Calculated properties

[GW (G₀W₀@r2SCAN)] K2PbO2 [P-1]: calculated widest gap near the Fermi level = 3.228 eV, calculated gap between filled and empty levels = 3.228 eV
[r2SCAN+D3(BJ)-ATM] γ-Y2Si2O7, S replacing O (site 3 of 4), dopant: S, 3.57% (remark: doubtful: the cell isn't fully relaxed): calculated widest gap near the Fermi level = 5.229 eV, calculated gap between filled and empty levels = 5.229 eV
[optB88-vdW] Sb2Te3 [Fdd2], Pb replacing Sb, substitution level 1/12: calculated widest gap near the Fermi level = 0.212 eV, calculated gap between filled and empty levels = 0.000 eV; vs experiment: undoped Sb2Te3 (rhombohedral, R-3m): band gap 0.3 eV
[CAM-B3LYP] CsLiSeO4 [F-43m], neutral Se vacancy, 56-atom cell (remark: doubtful: the cell's symmetry or starting geometry may have kept it from a lower structure): calculated widest gap near the Fermi level = 6.455 eV, calculated gap between filled and empty levels = 6.455 eV, net spin moment of the cell = 6 μB, largest spin moment on one atom = 1.289 μB
[PBE0] RuFeTe4 [P2/m]: calculated widest gap near the Fermi level = 1.913 eV, calculated gap between filled and empty levels = 1.913 eV
[hybrid DFT (HSE06)] Ruddlesden–Popper Sr3Ti2O7 [I4/mmm], Zr replacing Ti, substitution level 1/8: calculated widest gap near the Fermi level = 3.450 eV, calculated gap between filled and empty levels = 3.450 eV; vs experiment: undoped Sr3Ti2O7 (layered perovskite, I4/mmm): band gap 3.2 eV
[RS-DDH] SrMn2F6 [P-31m], neutral native F interstitial, calculated in a cell of 27 atoms (remark: doubtful: the k-mesh, or the interpolation on it, may be too coarse): calculated widest gap near the Fermi level = 4.986 eV, calculated gap between filled and empty levels = 1.604 eV
[hybrid DFT (HSE06)] Mg3HfTi2N6 [C2/m], S substituting for N (site 2 of 2), 1 in 18: calculated widest gap near the Fermi level = 1.618 eV, calculated gap between filled and empty levels = 0.000 eV
[hybrid DFT (HSE06)] double perovskite Ba2HoNbO6: calculated widest gap near the Fermi level = 4.529 eV, calculated gap between filled and empty levels = 4.529 eV, largest spin moment on one atom = 3.935 μB
[hybrid DFT (HSE06)] Zn2InAl3O8 [R-3m], neutral O vacancy (next to 3 Al and 1 Zn), 28-atom cell: calculated widest gap near the Fermi level = 2.295 eV, calculated gap between filled and empty levels = 2.295 eV
[r2SCAN50] wolframite-type InNbO4: calculated widest gap near the Fermi level = 8.304 eV, calculated gap between filled and empty levels = 8.304 eV
[hybrid DFT (HSE06)] Cd2Hg2ZnSe5 [I-4m2], S replacing Se (next to 2 Cd and 2 Zn), dopant: S, 20%: calculated widest gap near the Fermi level = 0.761 eV, calculated gap between filled and empty levels = 0.761 eV
[PBEsol0] Li2TiTeO6 [R3]: calculated widest gap near the Fermi level = 4.750 eV, calculated gap between filled and empty levels = 4.750 eV; vs experiment: Li2TiTeO6 (Pnn2): band gap 3.67 eV
[hybrid DFT (HSE06)] CsAu3S2 [P-3m1], neutral Au-on-S antisite defect, calculated in a cell of 36 atoms: calculated widest gap near the Fermi level = 1.891 eV, calculated gap between filled and empty levels = 0.000 eV
[hybrid DFT (HSE06)] Hg2Zn5Se7 [Imm2], Cu replacing Hg, substitution level 1/4 (remark: doubtful): calculated widest gap near the Fermi level = 1.181 eV, net spin moment of the cell = 0.002 μB, largest spin moment on one atom = 0.000 μB
[hybrid DFT (HSE06)] Ge2Si5 [I-4m2], neutral Ge vacancy (site 1 of 2), calculated in a cell of 70 atoms (remark: doubtful): calculated widest gap near the Fermi level = 0.475 eV, calculated gap between filled and empty levels = 0.475 eV
[DFT (LDA)] SiSe2 [P2_1/c]: calculated widest gap near the Fermi level = 2.196 eV, calculated gap between filled and empty levels = 2.196 eV; vs experiment: SiSe2 (phase not stated): band gap 2.4 eV
[DFT (PBEsol)] ScBi2S4Br [C2/m] (remark: doubtful: it relaxed to a cell whose proportions differ from the given one's by over 8%): calculated widest gap near the Fermi level = 1.699 eV, calculated gap between filled and empty levels = 1.699 eV
[DFT (PBEsol)] LiNbO3-type LiUO3, Na replacing Li, substitution level 1/8: calculated widest gap near the Fermi level = 2.412 eV, calculated gap between filled and empty levels = 0.264 eV
[rMS-RPBEl] MgScTaO5 [Amm2], S replacing O (site 2 of 6), substitution level 1/30: calculated widest gap near the Fermi level = 3.678 eV, calculated gap between filled and empty levels = 3.678 eV
[hybrid DFT (HSE06)] K2MgC2O6 [R-3m], neutral O vacancy, 44-atom cell: calculated widest gap near the Fermi level = 4.558 eV, calculated gap between filled and empty levels = 4.558 eV
[DFT (r2SCAN)] CsGdCdSe3 [Cmcm], Bi replacing Cd, substitution level 1/6: calculated widest gap near the Fermi level = 1.762 eV, calculated gap between filled and empty levels = 0.000 eV; vs experiment: undoped CsGdCdSe3 (Cmcm): band gap 2.6 eV (single crystal, (010) face)
[r2SCAN+rVV10] AgNCO [Cmcm], Sc substituting for Ag, 12.5% Sc: calculated widest gap near the Fermi level = 1.117 eV, calculated gap between filled and empty levels = 0.713 eV; vs experiment: undoped AgNCO (Cmcm): optical gap 4.0 eV (optical)
[hybrid DFT (HSE06)] Sc3Al3N2O6 [C2/m], Mn substituting for Sc (4-fold site), 1 in 6: calculated widest gap near the Fermi level = 2.037 eV, calculated gap between filled and empty levels = 1.964 eV, net spin moment of the cell = 4 μB, largest spin moment on one atom = 3.914 μB
[hybrid DFT (HSE06)] Ga6As5Sb [P3m1], In replacing Ga (site 2 of 6), substitution level 1/18: calculated widest gap near the Fermi level = 0.420 eV, calculated gap between filled and empty levels = 0.420 eV
[DFT (PBEsol)] BeZnTe2 [I-42d]: calculated widest gap near the Fermi level = 1.923 eV, calculated gap between filled and empty levels = 1.923 eV
[TPSSh] Ta3VN4 [P-6m2], neutral O at an interstitial site, calculated in a cell of 32 atoms: calculated widest gap near the Fermi level = 0.324 eV, calculated gap between filled and empty levels = 0.324 eV
[DFT (PBEsol)] ScAl2B3N6 [Cm], O replacing N (site 3 of 6), dopant: O, 5.56%: calculated widest gap near the Fermi level = 1.560 eV, calculated gap between filled and empty levels = 0.290 eV
[DFT (PBEsol)] Ag2CdSnS2Se2 [Fmm2], Br replacing S, substitution level 1/8: calculated widest gap near the Fermi level = 0.275 eV, calculated gap between filled and empty levels = 0.000 eV
[DFT (PBEsol)] Sc3CrS6 [R-3]: calculated widest gap near the Fermi level = 0.716 eV, calculated gap between filled and empty levels = 0.716 eV
[HSEsol] NaSrBO3 [P2_1/c], neutral Sr vacancy, calculated in a cell of 48 atoms: calculated widest gap near the Fermi level = 4.998 eV, calculated gap between filled and empty levels = 0.093 eV, net spin moment of the cell = 2 μB, largest spin moment on one atom = 0.220 μB
[DFT (r2SCAN)] AlVO4 [P2/c]: calculated widest gap near the Fermi level = 1.786 eV, calculated gap between filled and empty levels = 1.786 eV